Simulation summary

Q: What does DFT-PBEsol give for hexagonal Al3CoPt2Ti3 (space group P-62m)?
A: The volume is 14.8 Å³ per atom.

Task: estimate the hybrid DFT (HSE06) result for cubic Co4MoTa (space group F-43m).
Answer: computed band gap 0.00 eV

Task: estimate the DFT-PBEsol result for tetragonal AsGa5P4 (space group I-4) (remark: doubtful).
Answer: mean electron effective mass 0.31 electron masses

Q: What does rMS-RPBEl give for tetragonal AlCuTa (space group P4/nmm)?
A: The density of states within about 0.2 eV of the Fermi level is 0.513 states/eV per atom.

Task: estimate the hybrid DFT (HSE06) result for FeNi2Cu (space group P4/mmm) (on the lattice of FePd2Cu).
Answer: computed band gap 0.00 eV

Task: estimate the PET-MAD-S 1.6 (machine-learned potential) result for orthorhombic Li5NaPo2Te (space group Imm2).
Answer: bulk modulus 24 GPa

Task: estimate the SevenNet-l3i5 (machine-learned potential) result for orthorhombic MoW3 (space group Immm).
Answer: lowest optical phonon at the zone centre (negative if imaginary) 104.9 cm⁻¹

Task: estimate the hybrid DFT (HSE06) result for orthorhombic Cs4Mg2SiSn (space group Amm2).
Answer: formation energy -0.05 eV per atom

Task: estimate the DFT (r2SCAN) result for SrAuGe3 (space group I4mm).
Answer: resistivity from phonons at 300 K (in the basal plane) 16.95 μΩ cm, resistivity from phonons at 300 K (along c) 93.39 μΩ cm, electron-phonon coupling constant λ 0.482 and electrons' mean free path at 300 K 8.768 nm

Task: estimate the optB88-vdW result for monoclinic CsF6InZr (space group C2) (remark: doubtful: it relaxed to a cell whose proportions differ from the given one's by over 8%).
Answer: computed smallest direct gap 4.134 eV

Q: What does DFT (r2SCAN) give for orthorhombic O2Si (space group Ibam) (-1.2% strain applied along the [100] axis)?
A: The lattice constant a is 4.791 Å, the lattice constant b is 10.75 Å, the lattice constant c is 8.929 Å, the density is 2.602 g/cm³, the mean distance to the nearest neighbour is 1.609 Å and the shortest distance from O to its first shell of neighbours is 1.606 Å.
As measured, unstrained O2Si (phase not stated) has a density of 2.65 g/cm³ (crystalline).

Q: What does DFT-PBEsol give for trigonal C2Lu3 (space group P-3m1)?
A: The bulk modulus is 62 GPa.

Task: estimate the hybrid DFT (HSE06) result for chalcopyrite BeSiN2 (space group I-42d) (at 5 GPa).
Answer: computed smallest direct gap 4.892 eV

Q: What does DFT (LDA) give for cubic HfMgPd2 (space group Fm-3m) (+3% equibiaxial strain in (111)) (remark: without LO-TO splitting)?
A: The highest zone-center phonon frequency is 303 cm⁻¹.

Task: estimate the DFT-PBEsol result for tetragonal S2Si (-1.6% equibiaxial strain in (110)).
Answer: volume 21.3 Å³ per atom
As measured, unstrained S2Si (I-42d) has a volume of 21.34 Å³/atom (diffraction).

Q: What does LAK give for hexagonal AsC2GaV4 (space group P-6m2) (remark: doubtful: it includes the strain energy of another functional's geometry)?
A: The formation energy is -0.53 eV per atom.